We ran HSE06 on the (100) surface of LaIrRhAs2 in P4/nmm (6.5 Å film) and found that its calculated band gap is 0.0 eV.
We ran r2SCAN+D3(BJ) on Sn$_2$PtS$_2$Se$_4$ in Cm, No. 8 and found that its calculated band gap is 0.9 eV.
When the (11-20) surface of NaCd4P3 in R-3m (8.6 Å film) is calculated with PBEsol, the calculated band gap is 0.2 eV. Experimentally, NaCd4P3 (R-3m) has a band gap of 1.0 eV (nanostructure, diffuse reflectance).
When an YbPb$_3$(111) slab in Pm-3m, No. 221 (11.1 Å thick layer) is calculated with HSE06, the calculated band gap is 0.0 eV. Experimentally, bulk YbPb3 (L1_2, Pm-3m) has a band gap of 0 eV (a metal, no gap).